crystal	symmetry	system	theory	result	expt.
Ga2Y4N	I4/mmm, #139	-	r2SCAN+rVV10	degree of elongation of the equilibrium particle shape 1; flatness of the minimum-surface-energy crystal shape 1.356; surface area fraction of the dominant form on the equilibrium crystal shape 30 %; mean surface energy of the equilibrium morphology 1.23 J/m²; nanoparticle formation energy (size 5 nm) -0.737 eV/atom; sphericity (Wulff construction) 0.93	-
rock-salt TiN	Fm-3m	-	optB86b-vdW	volume per atom 9.4 Å3/atom	volume = 9.51 Å³/atom (diffraction)
clinopyroxene ZnSiO3	C2/c	(010) surface	G0W0 from r2SCAN, with the vacuum from r2SCAN	EA (G0W0, most stable surface) 2.66 eV; G0W0 ionization potential of the most stable surface 9.28 eV	-
BiNaO2	C2/c, #15	-	r2SCAN	high-frequency dielectric constant ε∞ (r2SCAN) 4.76	-
BeZnTe2	P-4m2, #115	-	r2SCAN+rVV10	volume per atom 25.3 Å3/atom	-
Bi2Sr2Te5	P-3m1, #164	-	vdW-DF-cx	net magnetization 0.00 Bohr magnetons per atom	-
K4GeSe4	P-43n, #218	-	HSE06	theoretical band gap Eg 3.23 eV	K4GeSe4 (cubic): band gap = 2.46 eV
NbWB	Cmcm	-	r2SCAN	H adsorption energy (r2SCAN) -1.10 eV; E_ads of OH (r2SCAN) -1.723 eV; r2SCAN adsorption energy of H relative to that of OH 0.62 eV	-
Mg2SrP2	P-3m1, #164	H interstitial (H_i)	r2SCAN, against HSE06's band edges	donor depth below Ec 0.92 eV; energy separation between the deepest defect level and the nearest band edge 0.92 eV; acceptor energy level EA measured from the top of the valence band 1.19 eV; H⁺ interstitial formation energy at the valence band edge 0.47 eV	-
SnMgAsP	I212121, #24	Ar interstitial (Ar_i)	r2SCAN+rVV10, against HSE06's band edges	donor depth below Ec 1.39 eV; energy separation between the deepest defect level and the nearest band edge 0.32 eV	-
Sr3(BO3)2	R-3c	interstitial H	the study of a defect (r2SCAN, against HSE06's band edges)	ΔEf of the defect at midgap under optimal growth conditions for its formation 1.84 eV	-
PdMn3	P-4m2, #115	-	r2SCAN	E_form -0.27 eV/atom	-
NbAlCa2O6	Fm-3m, #225	-	G0W0 from r2SCAN	one-shot GW band gap 5.19 eV	-
Ge5Te6	C2/m, #12	neutral missing Te atom (v_Te)	r2SCAN	vacancy-induced Δμ_tot 0.00 Bohr magnetons	-
Ga15Zn8BiGe8N32	I-4, #82	-	r2SCANh	E_form -0.43 eV/atom	-
Cu3Au-type Ir3Sc(1 1 1)	-	-	r2SCAN+rVV10	E_surf 2.58 J/m²	-